Simulation summary

Calculations on MnCoPd (P3m1, #156) with MACE-MPA-0 (machine-learned potential) yield an incompressibility of 126 GPa.

With PBE+D3(BJ), we obtain for AlP (R-3m, #166) an incompressibility of 80 GPa. Measurements on AlP (F-43m) find a bulk modulus of 95 GPa.

Calculations on Mg2TaSb3O12 (Cmm2) with MACE-MPA-0 (machine-learned potential) yield an incompressibility of 162 GPa.

Calculations on Sc5AlN6 (P2/m, #10) with PET-MAD-S 1.6 (machine-learned potential) yield an incompressibility of 205 GPa.

Calculations on ScGaO3 (R32) with SevenNet-l3i5 (machine-learned potential) yield an incompressibility of 181 GPa.

Calculations on Al2GeO5 (Pnma, #62) with MACE-MPA-0+D3(BJ) (machine-learned potential) yield an incompressibility of 149 GPa.

With PET-MAD-S 1.6+D3(BJ) (machine-learned potential), we obtain for In5P2As3 (Imm2) an incompressibility of 61 GPa.

Calculations on layered LiRhO2 with r2SCAN yield an incompressibility of 135 GPa.

With PET-OMAD-S (machine-learned potential), we obtain for WNb3 (Pmma) an incompressibility of 176 GPa.

Calculations on β-GaSe (P63/mmc) with PBE+D3(BJ) yield an incompressibility of 31 GPa. Experimentally, GaSe (P-6m2) has a bulk modulus of 34 GPa (give or take 2, by compression).

With PET-OMat-S (machine-learned potential), we obtain for RbHg4As3 (P4/mmm, #123) (remark: doubtful: it relaxed to a cell whose proportions differ from the given one's by over 8%) an incompressibility of 31 GPa.

With PET-OMat-S (machine-learned potential), we obtain for MoNiSi2 (P21, #4) an incompressibility of 181 GPa.

Calculations on Hg7S4Se3 (R3m, #160) with Stillinger-Weber (force field) yield an incompressibility of 61 GPa.

With PBE, we obtain for tetragonal SrTiO3 an incompressibility of 168 GPa. In experiments on SrTiO3 (Pm-3m), the bulk modulus is 176 GPa (298 K, isothermal).

With PET-OMat-S (machine-learned potential), we obtain for TaNb2AsO10 (Pm) an incompressibility of 23 GPa.

Calculations on Pb7S4Se3 (R-3m, #166) with PBE yield an incompressibility of 50 GPa.

Calculations on Ge3C (P-3m1, #164) with PET-MAD-S 1.6 (machine-learned potential) yield an incompressibility of 99 GPa.

Calculations on Ti2TaMoCo8 (P3m1) with EAM (force field) yield an incompressibility of 170 GPa.

With rVV10, we obtain for ZrSnS3Se (P3m1) an incompressibility of 36 GPa.

With SevenNet-l3i5 (machine-learned potential), we obtain for ScInGa2O6 (R3) an incompressibility of 160 GPa.

With PBEsol, we obtain for KNaAl2Te4 (I422, #97) an incompressibility of 23 GPa.

With SevenNet-0 (machine-learned potential), we obtain for L12 TiNi3 an incompressibility of 202 GPa.

With MACE-MPA-0 (machine-learned potential), we obtain for InGaSb2N4 (Pm) an incompressibility of 46 GPa.

With PET-MAD-S 1.6 (machine-learned potential), we obtain for Ti3MoSi3Ge (Pm, #6) an incompressibility of 130 GPa.

Calculations on CoNi6Cu (P4/mmm, #123) with EAM (force field) yield an incompressibility of 174 GPa.

Calculations on Ga5BP6 (Cm) with PET-MAD-S 1.6 (machine-learned potential) yield an incompressibility of 89 GPa.

Calculations on ordered Si0.5Ge0.5 (P63/mmc, #194) with GFN1-xTB (tight binding) yield an incompressibility of 104 GPa.

Calculations on Y2Sc2InN5 (R3m, #160) with PET-OMat-S+D3(BJ) (machine-learned potential) yield an incompressibility of 179 GPa.

With MACE-MPA-0 (machine-learned potential), we obtain for LuGa2AlO6 (R3, #146) an incompressibility of 178 GPa.

Calculations on Li2Co3TaO8 (R-3m) with PBE yield an incompressibility of 136 GPa.

Calculations on YGaN2 (P4/mmm) with PBEsol yield an incompressibility of 170 GPa.

Calculations on ScInAl2O6 (R3, #146) with SevenNet-0 (machine-learned potential) yield an incompressibility of 171 GPa.